Computed values

Ho4SeS2 [R-3m] by r²SCAN => bulk modulus B0 82 GPa
Fe2AlO2(BO3) [Pbam] by r2SCAN+U => bulk modulus B0 184 GPa
CaLu2O4 [Cmcm] by r²SCAN => bulk modulus B0 143 GPa
lukkulaisvaaraite (Ag2Pd14Te9) by r²SCAN => bulk modulus B0 104 GPa
Y2Zn17 [R-3m] by r²SCAN => bulk modulus B0 95 GPa
La8Co3 [R-3] by r²SCAN => bulk modulus B0 26 GPa
NaTiF4 [Pbcn] by r2SCAN+U => bulk modulus B0 53 GPa
Gd3YV4O16 [C222] by r2SCAN+U => bulk modulus B0 135 GPa
Mg2InCr3S8 [R-3m] by r²SCAN => bulk modulus B0 82 GPa
Y6CdTl5 [Cmmm] by r²SCAN => bulk modulus B0 62 GPa
La3SbTe3 [P21/m] by r2SCAN+rVV10 => bulk modulus B0 31 GPa
Mn2Co [I4/mmm] by r²SCAN => bulk modulus B0 123 GPa
La3ScO6 [R-3] by r²SCAN => bulk modulus B0 130 GPa
Zr2ZnN [P63/mmc] by r²SCAN => bulk modulus B0 137 GPa
chromium sulfide bromide [F-43m] by r²SCAN => bulk modulus B0 36 GPa; vs experiment: CrSBr (Pmmn): bulk modulus = 17.15 GPa (powder)
Y4ZnS2 [Cmcm] by r²SCAN => bulk modulus B0 75 GPa